Calculated properties

Calculations on the (100) surface of CuIn2PS2 (I-4m2) (8.0-Å-thick slab) with revPBE yield a calculated band gap of 0.32 eV.
Calculations on cubic zirconium nitride with PBE+rVV10L yield a calculated band gap of 0.00 eV. When it is measured, the band gap is 0 eV (a metal, no gap).
With DFT-PBE, we obtain for yttrium niobate (P2/c) a calculated band gap of 3.40 eV. Measurements on YNbO4 (C2/c) find a band gap of 4.1 eV (powder, absorption edge and luminescence excitation).
Calculations on the (11-20) surface of SrCdF4 (R-3m) (7.9-Å-thick slab) with DFT (LDA) yield a calculated band gap of 3.92 eV.
Calculations on the (110) surface of cubic sodium bismuthide (10.8-Å-thick slab) with DFT-HSE06 yield a calculated band gap of 0.22 eV. Experiment gives Na3Bi (6-layer polytype, P63/mmc) a band gap of 0.07 eV (film, 3 layers, 4.5 K, scanning tunnelling spectroscopy).
Calculations on MgZnSSe (R3m) with HSE06@PBE yield a calculated band gap of 2.72 eV.
With DFT-PBEsol, we obtain for the (110) surface of AgO4I (I-42m) (11.1-Å-thick slab) a calculated band gap of 0.51 eV. As measured, bulk AgO4I (I41/a) has an optical gap of 1.69 eV (powder, direct, UV-vis diffuse reflectance).
With DFT-r2SCAN, we obtain for the (110) surface of fluorite-type Al2Cu (8.2-Å-thick slab) a calculated band gap of 0.00 eV. In the lab, bulk Al2Cu (Al2Cu type, I4/mcm) shows a band gap of 0 eV (a metal, no gap).
With PBE0@PBE, we obtain for the (100) surface of ordered InP0.8As0.2 (Imm2) (8.5-Å-thick slab) a calculated band gap of 2.29 eV.
Calculations on BaSrMgWO6 (F-43m) with GW (G0W0@PBE) yield a calculated band gap of 4.39 eV.
Calculations on the (100) surface of SrLaGaO4 (I4mm) (5.8 Å film) with DFT-PBEsol yield a calculated band gap of 2.23 eV.
Calculations on lautite (CuAsS) (Pnma) with PBE+D4 yield a calculated band gap of 0.00 eV.
With DFT (LDA), we obtain for In5AlPSb5 (P1) a calculated band gap of 0.00 eV.
With optB88-vdW, we obtain for the (100) surface of ordered In0.8Ga0.2Sb (I-4m2) (7.0-Å-thick slab) a calculated band gap of 0.19 eV. Measurements on bulk In0.8Ga0.2Sb (alloy, F-43m) find a band gap of 0.23 eV (polycrystal, 300 K, electrical and optical).
Calculations on the (10-10) surface of wurtzite MgTe (P63mc) (12.0 Å film) with WC yield a calculated band gap of 2.35 eV. In experiments on bulk MgTe (β, wurtzite, P63mc), the band gap is 3.49 eV (direct).
Calculations on rhodium(III) sulfide (R-3c) with DFT-PBEsol yield a calculated band gap of 0.41 eV. In the lab, Rh2S3 (Pbcn) shows a band gap of 0.8 eV (300 K, thermal activation).
Calculations on a sheet of In4TeS3 with PBE+D3(BJ) yield a calculated band gap of 1.85 eV.
With WC, we obtain for a thin film exposing the (010) face of lead telluride (about 8 Å thick, with selenium in place of the outermost tellurium) a calculated band gap of 0.49 eV.
Calculations on ordered LiTa0.5Nb0.5O3 (R-3) with HSE06@PBE yield a calculated band gap of 4.73 eV.
Calculations on MgCd2S3 (Cm) with DFT (LDA) yield a calculated band gap of 1.46 eV.
Calculations on a two-dimensional (2D) nanosheet of WMo2S6 (Cm) (layer count 2) with DFT (LDA) yield a calculated band gap of 1.18 eV.
With DFT-PBEsol, we obtain for the (100) surface of Sn2SeTe (C2/m) (21.3 Å film) a calculated band gap of 0.00 eV.
Calculations on the (100) surface of stishovite (silica) (P4_2/mnm) (10.5-Å-thick slab) with RPBE+D3 yield a calculated band gap of 4.68 eV. Experiment gives bulk SiO2 (P42/mnm) an optical gap of 8.75 eV (single crystal, 290 K, optical absorption threshold).
Calculations on the (010) surface of MgCdZn2Te4 (Cm) (8.8 Å film) with PBE0@PBE yield a calculated band gap of 3.34 eV.